| crystal | symmetry | theory | result | experimental value |
|---|---|---|---|---|
| OF2 (oxygen difluoride) | Pnma, no. 62 | r2SCAN+rVV10 | formation energy -0.03 eV/atom | - |
| TiNi2Si3 | I4/mmm, no. 139 | r²SCAN | mean Bader basin volume (Ti) 10.6 Å³; mean Bader basin volume (Ni) 14.3 Å³; mean Bader basin volume (Si) 13.5 Å³ | - |
| La3Ir2Sn4 | C2/m, no. 12 | r²SCAN | plasma frequency 2.54 eV; rms Fermi velocity 3.55 ×10⁵ m/s; resistivity times mean free path 29.5 ×10⁻¹⁶ Ω m²; lowest plasma frequency 1.85 eV; highest plasma frequency 2.95 eV; resistivity times mean free path along best axis 22.1 ×10⁻¹⁶ Ω m² | - |
| Co3(PO4)4 | P21/c | r2SCAN+U | electron mass (along b) 5.0 m_e; electron mass (along a) 50 m_e | - |
| Co2PdRhO6 | R3, no. 146 | r2SCAN+U | energy above hull 76 meV/atom; density 7.02 g/cm³ | - |
| C18H14BrNO2S | P-1, no. 2 | r2SCAN+rVV10 | mean Bader charge (C) 0.12 e; mean Bader charge (H) 0.06 e; mean Bader charge (O) -1.18 e; mean Bader charge (N) -1.33 e; mean Bader charge (S) 0.80 e; mean Bader charge (Br) -0.09 e | - |
| Sr3Ag4Ge2 | C2/m, no. 12 | r²SCAN | volume 26.3 Å³/atom | - |
| Sc (scandium) | Fm-3m, no. 225 | r²SCAN | net magnetic moment 0.92 μB/atom | - |
| Ti2Ni2PdPtAl2 | P-4m2 | r²SCAN | mean Bader charge (Ti) 1.50 e; mean Bader charge (Ni) -0.94 e; mean Bader charge (Pd) -1.92 e; mean Bader charge (Pt) -2.50 e; mean Bader charge (Al) 1.65 e | - |
| Ni5GeB | P4/mmm, no. 123 | r²SCAN | interband ε2 (0.5 eV) 60; interband ε2 (0.75 eV) 44; interband ε2 (1 eV) 53; interband ε2 (1.25 eV) 40; interband ε2 (1.5 eV) 37; interband ε2 (2 eV) 25 | - |
| Ta3Cu2N | P4132 | r²SCAN | volume 13.5 Å³/atom | - |
| RbCaTmBr6 | P-31c | r2SCAN+rVV10 | volume 36.8 Å³/atom | - |
| C32H36AsClNO4Rh | P1, no. 1 | r2SCAN+rVV10 | volume 9.4 Å³/atom | - |
| GaH4Br | P1, no. 1 | r2SCAN+rVV10 | nearest neighbours (H–H) 0.74 Å; nearest neighbours (Ga–Br) 2.76 Å | - |
| Sr5As2OS | P4/mmm | r2SCAN+rVV10 | bulk modulus 51 GPa | - |
| monoclinic gadolinia | C2/m, no. 12 | r²SCAN | shear modulus 61.7 GPa; Young's modulus 162 GPa; Poisson ratio 0.31; density 8.32 g/cm³; hydrostatic bulk modulus 142 GPa; universal anisotropy index 0.92 | shear modulus = 58 GPa (monoclinic, polycrystal, 293 K, zero porosity, read from graph), Young's modulus = 157 GPa (powder, sonic resonance), density = 8.22 g/cm³ (monoclinic), bulk modulus = 147 GPa (powder, pressure-volume equation of state); Gd2O3 (cubic, Ia-3): Poisson's ratio = 0.276 (293 K) |
| Y2RuIr3Ga4 | P-4m2, no. 115 | r²SCAN | unscreened plasma energy of free electrons 3.64 eV; least unscreened plasma energy over polarisations 2.86 eV; lowest plasmon 14.43 eV; plasmonic quality −ε1/ε2 at 633 nm 0.09; sunlight absorbed by an opaque piece 41 %; daylight through a 10 nm film 21 % | - |
| La6MgCu | I4/mmm | r²SCAN | mean Bader basin volume (La) 34.9 Å³; mean Bader basin volume (Mg) 25.7 Å³; mean Bader basin volume (Cu) 30.5 Å³ | - |
| MgMn6As4 | P-6m2, no. 187 | r²SCAN | nearest neighbours (Mn–As) 2.45 Å; nearest neighbours (Mg–As) 2.93 Å | - |
| Rb2NaOBr | P4/mmm | r2SCAN+rVV10 shifted to the HSE06 gap | refractive index at long wavelengths 1.68; electronic permittivity 2.83; refractive index at 589 nm 1.76; birefringence at long wavelengths 0.024; birefringence at 589 nm 0.053; onset of direct absorption at 1 per μm 2.29 eV | - |
| Sc6RuGe2 | P-62m, no. 189 | r²SCAN | states at the Fermi level per eV per atom of its element (Sc 3d) 0.65; states at the Fermi level per eV per atom of its element (Ru 4d) 0.15; states at the Fermi level per eV per atom of its element (Ge 4s) 0.008; states at the Fermi level per eV per atom of its element (Ge 4p) 0.087 | - |
| Rb2PdTe3O12 | R-3m, no. 166 | HSE | computed band gap 2.96 eV | - |
| CaScPt2 | P4/mmm | r²SCAN | formation energy -1.16 eV/atom | - |
| Li3Mg5SnAs3 | R3m | r2SCAN shifted to the HSE06 gap | refractive index at 589 nm (across c) 3.61; refractive index at 589 nm (along c) 3.44 | - |